Computed values

crystal	space group	observed	theory	remark	result
Co17Sc2	R-3m, no. 166	-	PBE	-	magnetic moment 1.35 μB per atom
Fe4Hf3Si4	Immm, no. 71	-	PBE	-	formation energy -0.67 eV per atom
iron monouranate	Pna21, no. 33	FeUO4 (Pbcn): volume = 12.42 Å³/atom (diffraction)	r2SCAN+U	-	volume 12.8 Å³ per atom
Ir3SeBr7	P3m1, no. 156	-	r2SCAN+rVV10	-	magnetic moment 0.00 μB per atom
Y3CrO6	R-3	-	r2SCAN+U	the magnetic order is undecided	largest atomic moment 2.52 μB; magnetisation 0.26 T; lead of parallel spins over the best other order 0.0 meV per magnetic atom
cubic double perovskite barium magnesium rhenium oxide	-	volume = 13.21 Å³/atom (diffraction)	PBE	-	volume 13.5 Å³ per atom
RuAlBa2O6	Fm-3m, no. 225	-	r2SCAN	-	calculated least direct gap 0.92 eV
Mn2F5	Pc, no. 7	-	r2SCAN+U+rVV10	-	largest atomic moment 4.26 μB; magnetisation 1.26 T; lead of parallel spins over the best other order 1.3 meV per magnetic atom
Al5Ga3Cd4S16	I-4, no. 82	-	r2SCAN	-	electronic permittivity by r2SCAN 4.88
Ga2FeSe4	I-4, no. 82	-	r2SCAN+rVV10	-	bulk modulus 44 GPa
CdSnSeBr2	Cmcm	-	G0W0 from r2SCAN, before the exciton	-	calculated band gap by G0W0, before the exciton 3.28 eV
Pt3Pd4Na2S8	Immm, no. 71	-	HSE06	-	calculated least direct gap 1.46 eV